DFT results

Q: What does hybrid DFT (HSE06) give for MgZnO2(110) (space group No. 123) (17.0 Å film)?
A: The EA is 2.51 eV.

Task: estimate the r2SCAN+SOC result for the (11-20) surface of Pb2CGe (space group R3m) (4.0 Å film).
Answer: EA 4.03 eV

Task: estimate the DFT-PBEsol result for SnGeO4(001) (space group No. 113) (18.3 Å film).
Answer: EA 5.73 eV

Task: estimate the hybrid DFT (HSE06) result for a free-standing 2D crystal of Zr2Ti2S5Se3.
Answer: EA 5.37 eV

Q: What does r2SCAN+rVV10 give for the (11-20) surface of Zn2SSe (space group R3m) (7.8 Å film)?
A: The EA is 3.43 eV.

Task: estimate the DFT-PBE result for Al3BAs4(11-20) (space group No. 160) (7.7 Å film).
Answer: EA 4.13 eV

Q: What does PBE+D3(BJ) give for a sheet of Bi3SbSe6 (remark: doubtful)?
A: The EA is 4.92 eV.

Task: estimate the DFT-PBE result for InGaAsSb(11-20) (space group No. 160) (8.6 Å film).
Answer: EA 3.91 eV

Task: estimate the DFT-PBEsol result for a sheet of TiGaCl6 (space group R3) (2 layers).
Answer: EA 5.23 eV

Task: estimate the PBE+D3(BJ) result for a sheet of rhombohedral Sb2Se3 (space group R-3m) (1 layer).
Answer: EA 4.79 eV
In the lab, Sb2Se3 (Pnma) shows an electron affinity of 4.15 eV.

Task: estimate the PBEsol+SOC result for a free-standing 2D crystal of Ga6Te2SSe3 (remark: doubtful).
Answer: EA 3.77 eV

Q: What does DFT-PBE give for In3Al2P4Sb(010) (space group No. 8) (6.2 Å film)?
A: The EA is 4.77 eV.

Task: estimate the DFT-PBE result for the (11-20) surface of HfSiC2 (space group R3m) (8.3 Å film).
Answer: EA 3.02 eV

Task: estimate the HSE06@PBE result for BaGa2As2(010) (space group No. 14) (20.2 Å film).
Answer: EA 3.38 eV

Q: What does DFT (LDA) give for chalcopyrite CuAlSe2(110) (3.9 Å film)?
A: The EA is 3.66 eV.

Task: estimate the DFT-PBE result for Sc4AlGaN6(010) (space group No. 12) (13.8 Å film).
Answer: EA 2.70 eV

Task: estimate the HSE06@PBE result for the (010) surface of Cs2HfS3 (space group P21/m) (7.7 Å film).
Answer: EA 1.36 eV

Task: estimate the PW91 result for Ta2AsP(010) (space group No. 44) (3.4 Å film).
Answer: EA 4.74 eV

Q: What does RPBE give for a free-standing 2D crystal of Sn2Ge2TeSe3 (remark: doubtful)?
A: The EA is 3.27 eV.

Q: What does HSE06@PBE give for PbBr2(100) (space group No. 136) (7.0 Å film) (remark: doubtful: the step to a band edge, which was taken from another method's bands, may not hold here)?
A: The EA is 3.27 eV.

Task: estimate the DFT (r2SCAN) result for HfO2(100) (space group No. 29) (5.3 Å film).
Answer: EA 3.07 eV
In the lab, HfO2 (phase not stated) shows an electron affinity of 2.5 eV.

Q: What does DFT-PBE give for marcasite FeS2(010) (8.1 Å film) (remark: doubtful)?
A: The EA is 4.80 eV.

Q: What does DFT-PBE give for SnSi2O6(001) (space group No. 15) (5.1 Å film)?
A: The EA is 5.03 eV.

Task: estimate the PBE0@PBE result for a free-standing 2D crystal of monoclinic InSe (1 layer).
Answer: EA 3.11 eV
As measured, InSe (layered, R3m) has an electron affinity of 4.45 eV (few layers).

Task: estimate the HSEsol result for a free-standing 2D crystal of AuTlI4 (space group No. 14) (1 layer).
Answer: EA 5.26 eV

Q: What does HSEsol give for a free-standing 2D crystal of HfPtSSe3 (space group No. 8) (1 layer) (remark: doubtful)?
A: The EA is 4.72 eV.

Q: What does PBE+D3(BJ) give for alpha-quartz GeO2(0001) (5.8 Å film)?
A: The EA is 6.07 eV.

Task: estimate the DFT-PBEsol result for α-quartz SiO2(10-10) (7.1 Å film) (remark: doubtful: the cell's symmetry or starting geometry may have kept it from a lower structure).
Answer: EA 5.30 eV
When SiO2 (amorphous) is measured, the electron affinity is 0.9 eV (300 K, approximate).

Task: estimate the PBE+D3(BJ) result for a free-standing 2D crystal of Hg3AsSe3SI (space group No. 186) (2 layers) (remark: doubtful).
Answer: EA 4.01 eV

Q: What does DFT-PBEsol give for HfS2(110) (space group No. 122) (5.8 Å film) (remark: doubtful: the cells may differ in a second way, such as a distortion that only some of them made, so their differences needn't come from the stated change)?
A: The EA is 4.77 eV.

Q: What does DFT-PBEsol give for CdZnTe2(11-20) (space group No. 156) (8.8 Å film)?
A: The EA is 3.58 eV.

Q: What does PBE+D3(BJ) give for a free-standing 2D crystal of BiSbSe2Te (space group No. 160) (2 layers)?
A: The EA is 4.73 eV.